## AgBiO2 (R-3m)
DFT (r2SCAN) results
theoretical E_gap: 1.15 eV

## Y2FeO4 (No. 139), external pressure of 4 GPa
DFT (PBE) results
theoretical E_gap: 0.00 eV

## BiGaSeTe2, ultrathin sheet, lattice fixed to that of BiSbSeTe2
DFT (r2SCAN) results
theoretical E_gap: 1.37 eV

## Hg5SSe4 (No. 160), +2% [0001] uniaxial strain, lateral dimensions fixed
DFT (PBEsol) results
theoretical E_gap: 0.00 eV

## HgZn5Se6 (Pm), -1% biaxial strain in the (001) plane
PBEsol+D3(BJ) results
theoretical E_gap: 0.56 eV

## MnSe (No. 194), (11-20) in-plane biaxial strain of +3.6%
DFT (PBE) results
remark: not the ground state
theoretical E_gap: 0.00 eV
observed: unstrained MnSe (NaCl type, Fm-3m): band gap 2.5 eV

## cubic RbPbBr3
DFT (PBEsol) results
theoretical E_gap: 1.35 eV

## Ag3Au (No. 123)
DFT (r2SCAN) results
theoretical E_gap: 0.00 eV

## TaV2MoS6 (R3)
DFT (PBE) results
remark: not the ground state
theoretical E_gap: 0.00 eV

## Hg2ClI (No. 107)
HSE06@PBE results
theoretical E_gap: 2.70 eV

## ZrReSe4 (P-6m2), +0.8% uniaxial strain along [11-20]
rev-vdW-DF2 results
theoretical E_gap: 0.00 eV

## wurtzite CdS (P63mc), +0.75% biaxial strain in the (0001) plane
DFT (PBE) results
theoretical E_gap: 1.07 eV
observed: unstrained CdS (P63mc): band gap 2.42 eV